Task: estimate the PBE+U result for monoclinic NaTlV2O6 [C2/c, No. 15].
Answer: volume 16.6 Å³ per atom

Q: What does PBE+D3(BJ) give for monoclinic ordered SnSe1.25S0.75 [Cm, No. 8]?
A: The lattice constant a is 13.07 Å, the lattice constant b is 7.553 Å, the lattice constant c is 5.950 Å, the density is 5.462 g/cm³, the mean distance to the nearest neighbour is 2.652 Å and the β of the conventional cell is 90.31 °.

Task: estimate the PET-MAD-S 1.6 (machine-learned potential) result for tetragonal Cu2PbGeS4 [I-4, No. 82] ((001)-plane biaxial strain: +1.2%).
Answer: energy relative to the unstrained cell 0.830 meV/atom and mean in-plane stress, positive in tension 0.499 GPa

Q: What does MACE-MPA-0 (machine-learned potential) give for Ag2ZrWS6 [R3] (remark: without LO-TO splitting)?
A: The top optical phonon is 413 cm⁻¹.

When CuV2S4 (spinel, Fd-3m) at ambient pressure is measured, a = 9.824 Å and the density is 4.12 g/cm³ (X-ray density).
Q: What does PBEsol give for thiospinel CuV2S4 (at 1.5 GPa)?
A: The lattice constant a is 9.687 Å, the density is 4.292 g/cm³, the mean distance to the nearest neighbour is 2.240 Å, the shortest distance from V to its first shell of neighbours is 2.371 Å, the longest distance from V to its first shell of neighbours is 2.371 Å and the change in volume is -1.563 %.

Q: What does MACE-MPA-0 (machine-learned potential) give for Sr2HfTiO6 [Amm2] (-3% uniaxial strain along [010])?
A: The energy relative to the unstrained cell is 8.764 meV/atom and the uniaxial stress, positive in tension is -7.090 GPa.

Q: What does PBE+D3 give for hexagonal B6N5P [P-6m2, No. 187]?
A: The hole mass (harmonic mean over directions) is 0.109 m_e.

Q: What does PBE+D3(BJ) give for trigonal ordered Cd0.5Zn0.5S0.5Se0.5 [P3m1, No. 156]?
A: The hole mass (harmonic mean over directions) is 0.266 m_e.

Experimentally, HfN (rock salt, Fm-3m) has a bulk modulus of 306 GPa (from single-crystal elastic constants).
Q: What does PBEsol give for hexagonal hafnium mononitride (HfN) [P63/mmc, No. 194]?
A: The bulk modulus is 280 GPa.

Task: estimate the HSE06@PBE result for ZnSnS2 [P-6m2].
Answer: computed band gap 1.36 eV

Task: estimate the MACE-MPA-0 (machine-learned potential) result for Ni4As3Bi [Pmm2].
Answer: energy of formation -0.20 eV per atom

Experimentally, unstrained RbH (Fm-3m) has a volume of 27.50 Å³/atom (diffraction).
Task: estimate the PBE result for rock-salt rubidium hydride ((001)-plane biaxial strain: +0.75%).
Answer: volume 28.0 Å³ per atom

Q: What does MACE-MPA-0 (machine-learned potential) give for cubic barium telluride (BaTe) [Fm-3m, No. 225] (lattice fixed to that of EuTe)?
A: The shear modulus (Hill average) is 26.31 GPa, the Young's modulus (Hill average) is 70.39 GPa, the elastic constant C11 is 185.3 GPa, the elastic constant C12 is 15.71 GPa, the elastic constant C44 is 8.66 GPa and the Poisson's ratio (Hill average) is 0.338.

Task: estimate the PBE result for monoclinic Sr2InNbN4 [C2/m, No. 12].
Answer: lattice constant a 11.72 Å, lattice constant b 3.324 Å, lattice constant c 6.026 Å, density 6.288 g/cm³, mean distance to the nearest neighbour 2.294 Å and β of the conventional cell 98.86 °

Task: estimate the r²SCAN+rVV10 result for cubic AgMo3 [Pm-3m, No. 221].
Answer: density of states within about 0.2 eV of the Fermi level 0.550 states/eV per atom and mean Fermi velocity 6.819 10⁵ m/s

Q: What does PBE+D4 give for AlB5N6 [P-6m2]?
A: The computed band gap is 3.11 eV.

Task: estimate the MACE-MPA-0 (machine-learned potential) result for In2AlAs3 [P3m1] (-3.6% uniaxial strain along [11-20], other dimensions held).
Answer: energy relative to the unstrained cell 11.23 meV/atom and uniaxial stress, positive in tension -3.772 GPa

Task: estimate the HSE06@PBE result for Ga8P3As5 [P2] (-0.75% uniaxial strain along [100]).
Answer: computed band gap 1.76 eV

Task: estimate the AM05 result for orthorhombic ordered GaP0.25As0.75 [Pmm2, No. 25].
Answer: volume 22.4 Å³ per atom

Q: What does r²SCAN give for hexagonal Cd2AsI [P-6m2, No. 187] (at 0.5 GPa)?
A: The density of states within about 0.2 eV of the Fermi level is 0.183 states/eV per atom and the mean Fermi velocity is 4.730 10⁵ m/s.

Task: estimate the PBE+D3(BJ) result for trigonal ordered InSe0.75S0.25 [P3m1, No. 156] (+0.5% axial strain in the [1-100] direction).
Answer: mean transverse strain -0.140 %

Q: What does r²SCAN give for trigonal Ti3W2Cu5 [P3m1, No. 156] (at 10 GPa) (remark: doubtful: the average over energy may be far from the value at the Fermi level itself, and can even change the other way)?
A: The density of states within about 0.2 eV of the Fermi level is 0.852 states/eV per atom.

Q: What does PBEsol give for tetragonal thorium diantimonide (ThSb2) [P4/nmm, No. 129] ((110)-plane biaxial strain: +1.5%)?
A: The density of states within about 0.2 eV of the Fermi level is 0.398 states/eV per atom, the energy relative to the unstrained cell is 6.650 meV/atom and the mean in-plane stress, positive in tension is 2.433 GPa.

Task: estimate the PBE result for Cu3Au-type TiZn3 (lattice fixed to that of VZn3) (remark: without LO-TO splitting).
Answer: top optical phonon 282 cm⁻¹

Task: estimate the PBEsol result for orthorhombic tantalum(V) oxide (Ta2O5) [Cmmm, No. 65] (under biaxial strain of +2% in the (100) plane, other dimensions fixed).
Answer: mean distance to the nearest neighbour 1.961 Å, shortest distance from Ta to its first shell of neighbours 1.926 Å and longest distance from Ta to its first shell of neighbours 2.236 Å

Experiment gives Hf0.5Ti0.5O2 (orthorhombic, Pbcn) an optical gap of 3.42 eV (film, annealed, indirect allowed transition, XPS Hf:Ti 0.38:0.62, optical absorption).
Task: estimate the PBEsol result for tetragonal ordered Hf0.5Ti0.5O2 [P4/mmm, No. 123].
Answer: computed band gap 1.36 eV

Task: estimate the LDA result for TaNbMo2 [P2/m].
Answer: density of states within about 0.2 eV of the Fermi level 0.681 states/eV per atom and mean Fermi velocity 5.919 10⁵ m/s

Q: What does PET-OMat-S (machine-learned potential) give for rhombohedral Ta3W2C5 [R-3m, No. 166]?
A: The lowest optical phonon at the zone centre (negative if imaginary) is 51.39 cm⁻¹.

Task: estimate the r²SCAN result for Sn2HfTiO6 [I4mm] (remark: doubtful).
Answer: mean electron mass 1.68 electron masses

Task: estimate the GW (G0W0@PBE) result for trigonal AlBN2 [P3m1, No. 156] (-1% axial strain in the [11-20] direction).
Answer: computed band gap 5.48 eV

Q: What does PBE give for Sc2CaZrO6 [R3]?
A: The computed smallest direct gap is 4.367 eV.

Experimentally, unstrained InGaO3 (β-Ga2O3 type, C2/m) has a band gap of 3.3 eV (approximate).
Task: estimate the PBE0@PBE result for monoclinic InGaO3 [Cm, No. 8] (+1.5% axial strain in the [010] direction).
Answer: computed smallest direct gap 3.792 eV